Calculated properties

compound  symmetry  case  theory  remark  result  experiment
Al3Ru3Ni  Cm, No. 8  -  DFT-LDA  -  density of states within about 0.2 eV of the Fermi level 0.691 states/eV per atom  -
NiAs-type SnCu  P63/mmc  -  r²SCAN  -  density of states within about 0.2 eV of the Fermi level 0.314 states/eV per atom; mean Fermi velocity 11.57 10⁵ m/s  -
L12 FePt3  Pm-3m  -  GGA-PBEsol  not the ground state  density of states within about 0.2 eV of the Fermi level 1.143 states/eV per atom; mean Fermi velocity 2.971 10⁵ m/s; spin polarisation near the Fermi level -40.50 %; largest spin moment on one atom 3.144 μB; Drude plasma energy (mean over directions) 5.837 eV; resistivity times mean free path, ρλ (mean over directions) 7.501 10⁻¹⁶ Ω m²  ordered moment 3.3 μB (for Fe, neutron diffraction)
Si4GeC3  P-43m, No. 215  -1% strain applied along the [111] axis  PW91  doubtful  density of states within about 0.2 eV of the Fermi level 0.103 states/eV per atom  -
SnAlAu2  P-6m2, No. 187  -  DFT-LDA  -  density of states within about 0.2 eV of the Fermi level 0.273 states/eV per atom; mean Fermi velocity 11.20 10⁵ m/s  -
La3Sc2As5  C2/m  at 6 GPa  GGA-PBEsol  -  density of states within about 0.2 eV of the Fermi level 0.163 states/eV per atom  -
Ga2AlNSb2  I-4m2  -  GGA-PBE  -  density of states within about 0.2 eV of the Fermi level 0.333 states/eV per atom  -
SnVS4  P-3m1, No. 164  -  PBE+D3(BJ)  doubtful  density of states within about 0.2 eV of the Fermi level 0.297 states/eV per atom; spin polarisation near the Fermi level 90.92 %  -
CuGaO2  R3m  -  PBE+D3(BJ)  -  density of states within about 0.2 eV of the Fermi level 0.345 states/eV per atom; mean Fermi velocity 1.853 10⁵ m/s  -
Ge3Sn  C2/m, No. 12  under +1.5% shear between [001] and [010]  GGA-PBEsol  -  density of states within about 0.2 eV of the Fermi level 0.100 states/eV per atom; energy relative to the unstrained cell 0.619 meV/atom; shear stress 0.508 GPa  -
diiron trisulfide  R-3c, No. 167  +3% strain along the [0001] axis, no transverse cell relaxation  r²SCAN  doubtful  density of states within about 0.2 eV of the Fermi level 0.313 states/eV per atom  -
Co3Cu2  P-3m1, No. 164  in the Cu2Al3 lattice  PW91  -  density of states within about 0.2 eV of the Fermi level 1.497 states/eV per atom; spin polarisation near the Fermi level -77.40 %; largest spin moment on one atom 1.886 μB  -